Calculated properties

In the lab, InI (Cmcm) shows a volume of 37.35 Å³/atom (diffraction).
Task: estimate the MACE-MPA-0 (a learned potential that was trained on PBE), at its own relaxed structure and not DFT's result for InI (Cmcm, no. 63).
Answer: volume 40.1 Å³ per atom

Task: estimate the BLYP result for BaTi5O11 (P21/c, no. 14).
Answer: calculated band gap 2.73 eV

Experimentally, HoAu3 (Pmmn) has a = 4.966, b = 6.06, c = 5.086 Å (diffraction, on the paper's own axes).
Q: What does HSEsol give for HoAu3 (Pmmn, no. 59)?
A: The lattice constant a is 4.945 Å, the lattice constant b is 6.065 Å and the lattice constant c is 5.040 Å.

Task: estimate the GGA-PBEsol result for Ca4LaO(BO3)3 (Cm).
Answer: calculated band gap 4.32 eV

Measurements on CsF (Fm-3m) find a band gap of 9.9 eV.
Q: What does vdW-DF2 give for rocksalt CsF (Fm-3m, no. 225)?
A: The calculated band gap is 5.06 eV.

Task: estimate the optB86b-vdW result for half-Heusler ErPdSb.
Answer: volume 23.0 Å³ per atom

In experiments on Zn2Te3O8 (C2/c), the band gap is 3.75 eV (single crystal, optical absorption).
Task: estimate the r2SCAN0 result for Zn2Te3O8 (C2/c).
Answer: calculated band gap 5.89 eV

Q: What does r²SCAN give for monoclinic Sr2CaWO6?
A: The formation energy is -3.07 eV per atom.

Task: estimate the PBE0 result for monoclinic CrS.
Answer: calculated least direct gap 2.85 eV

In the lab, SnTe (Fm-3m) shows a = 6.303 Å (rock salt, 300 K).
Q: What does OFR2 give for rock-salt SnTe (Fm-3m)?
A: The lattice constant a is 6.292 Å.

Q: What does BEEF-vdW give for InVO4 (Cmcm)?
A: The calculated least direct gap is 3.00 eV.

As measured, InSb (F-43m) has a bulk modulus of 47.4 GPa (zincblende).
Task: estimate the r²SCAN result for zincblende InSb.
Answer: bulk modulus 43 GPa

Measurements on Co2MnSn (Fm-3m) find a formation enthalpy of -62.5 kJ/mol, or -0.162 eV per atom (give or take 0.029, at 298 K, by direct synthesis calorimetry).
Task: estimate the r2SCAN0 result for Co2MnSn (Fm-3m).
Answer: formation energy -0.19 eV per atom

Experimentally, PtSn (P63/mmc) has a volume of 19.78 Å³/atom (diffraction).
Task: estimate the optB88-vdW result for NiAs-type PtSn (P63/mmc, no. 194).
Answer: volume 20.9 Å³ per atom

Experiment gives AgF (Fm-3m) a zone-centre TO phonon of 5.1 THz (NaCl structure).
Q: What does HSEsol give for rocksalt AgF (Fm-3m, no. 225)?
A: The TO phonon at Γ is 181 cm⁻¹.

Q: What does HSE give for Ba3Ho2P4S16 (Pbcn, no. 60) (remark: 4f levels left out)?
A: The calculated least direct gap is 3.48 eV.